Computed values

compound	space group	case	functional	remark	result	experiment
InGa3Al2Sb6	C2	neutral Ga-on-Al antisite (site 2 of 2), 36-atom cell	r²SCAN	-	calculated largest Eg near the Fermi energy 0.613 eV; calculated E_LUMO − E_HOMO 0.613 eV	-
Sc₃GaN₄	C2/m	neutral missing N atom (next to 2 Ga and 4 Sc), 32 atoms/cell	HSE06	doubtful	calculated largest Eg near the Fermi energy 0.730 eV	-
Al₄P₃As	P3m1	-	HSE06	-	calculated largest Eg near the Fermi energy 2.405 eV; calculated E_LUMO − E_HOMO 2.405 eV	-
Cs₂TeCl₄I₂	I4/mmm	neutral I antisite on the Te site, 36 atoms/cell	DD-r2SCANH	-	calculated largest Eg near the Fermi energy 1.885 eV; calculated E_LUMO − E_HOMO 1.885 eV; net μ_spin per cell 1 μB; maximum local spin moment 0.272 μB	-
InGa₃P₃Sb	Pm	Pb atom occupying an In lattice site, 1-in-4 replacement	HSE06	-	calculated largest Eg near the Fermi energy 0.418 eV; calculated E_LUMO − E_HOMO 0.000 eV	-
Cu₂ZnSiS₄	Pmn2₁	Pd atom occupying a Zn lattice site, 1-in-4 replacement	r2SCAN+SOC	-	calculated largest Eg near the Fermi energy 1.630 eV; calculated E_LUMO − E_HOMO 0.000 eV	undoped Cu2ZnSiS4 (orthorhombic, wurtzite-derived, Pmn21): band gap = 3.25 eV
Ca₂LaNbO₆	Pc	Hf atom occupying a Nb lattice site, 1-in-4 replacement	PBEsol	-	calculated largest Eg near the Fermi energy 3.574 eV; calculated E_LUMO − E_HOMO 0.000 eV	-
NaInP	C2/m	neutral Na vacancy, 36-atom cell	HSE06	-	calculated largest Eg near the Fermi energy 0.910 eV; calculated E_LUMO − E_HOMO 0.000 eV	-
Cd3Zn4O7	Cm	Mn substituting for Zn (site 3 of 4), 1 in 12	r2SCANh	doubtful	calculated largest Eg near the Fermi energy 0.502 eV; calculated E_LUMO − E_HOMO 0.502 eV	-
BaGa₂O₄	Ama2	Ge atom occupying a Ga lattice site, 1-in-12 replacement	HSE06	-	calculated largest Eg near the Fermi energy 4.475 eV; calculated E_LUMO − E_HOMO 0.000 eV	-
RbCrI₃	P-1	neutral missing Rb atom, 30 atoms/cell	HSE06	-	calculated largest Eg near the Fermi energy 0.608 eV; net μ_spin per cell 23 μB; maximum local spin moment 3.683 μB	-
LiInP₂O₇	P2₁	Sn atom occupying an In lattice site, 1-in-4 replacement	HSE06	-	calculated largest Eg near the Fermi energy 3.141 eV; calculated E_LUMO − E_HOMO 1.422 eV; net μ_spin per cell 1 μB; maximum local spin moment 0.266 μB	-
Tl₂TeCl₂Br₄	C2/m	In atom occupying a Tl lattice site, 1-in-8 replacement	r2SCAN+rVV10	-	calculated largest Eg near the Fermi energy 2.250 eV; calculated E_LUMO − E_HOMO 2.250 eV	-
trirutile ZnTa₂O₆	-	-	HSE06	-	calculated largest Eg near the Fermi energy 4.506 eV; calculated E_LUMO − E_HOMO 4.506 eV	ZnTa2O6 (Pbcn): band gap = 4.36 eV
Cd₂STe	Pm	Ag atom occupying a Cd lattice site (site 4 of 6), 1-in-12 replacement	r²SCAN	doubtful: the moment doesn't fit the electron count, so bands are partly filled on this k-mesh	calculated largest Eg near the Fermi energy 0.355 eV; calculated E_LUMO − E_HOMO 0.000 eV	-
Hf₂Pt₂AlSb	Fdd2	neutral Sb antisite on the Al site, 24 atoms/cell	PBEsol	-	calculated largest Eg near the Fermi energy 0.984 eV; calculated E_LUMO − E_HOMO 0.000 eV	-
CaV₂O₅	P2₁/m	Ir atom occupying a Ca lattice site, 1-in-4 replacement	r²SCAN	-	calculated largest Eg near the Fermi energy 0.421 eV; calculated E_LUMO − E_HOMO 0.421 eV	-
Ba₂SrPbSe₄	P2/m	neutral missing Ba atom (site 2 of 2), 32 atoms/cell	PBEsol	-	calculated largest Eg near the Fermi energy 2.096 eV; calculated E_LUMO − E_HOMO 0.000 eV	-
3R-AgAlO₂	-	Ni atom occupying an Al lattice site, dopant: Ni, 25%	DSH	-	calculated largest Eg near the Fermi energy 1.692 eV; calculated E_LUMO − E_HOMO 0.000 eV; net μ_spin per cell 1 μB; maximum local spin moment 1.599 μB	undoped AgAlO2 (3-layer polytype, R-3m): band gap = 3.2 eV (powder, diffuse reflectance)
LuF₃	Pm-3m	S atom occupying a F lattice site, 1-in-24 replacement	HSE06	-	calculated largest Eg near the Fermi energy 3.432 eV; calculated E_LUMO − E_HOMO 2.611 eV; net μ_spin per cell 1 μB; maximum local spin moment 0.746 μB	-
wolframite-type NiWO₄	-	Pb atom occupying a Ni lattice site, 1-in-4 replacement	HSE06	not the ground state	calculated largest Eg near the Fermi energy 2.720 eV; calculated E_LUMO − E_HOMO 2.720 eV; net μ_spin per cell 6 μB; maximum local spin moment 1.779 μB	undoped NiWO4 (wolframite, P2/c): band gap = 2.97 eV
TiSnS₄	P3m1	neutral interstitial S, 36 atoms/cell	SCAN	-	calculated largest Eg near the Fermi energy 0.267 eV; calculated E_LUMO − E_HOMO 0.267 eV	-
Ge11Si5	Cm	In substituting for Ge (site 8 of 11), 1 in 33	HSE06	-	calculated largest Eg near the Fermi energy 0.821 eV; calculated E_LUMO − E_HOMO 0.000 eV	-
Mg2AuGaSe4	I-42m	-	SCAN0	-	calculated largest Eg near the Fermi energy 2.671 eV; calculated E_LUMO − E_HOMO 2.671 eV	-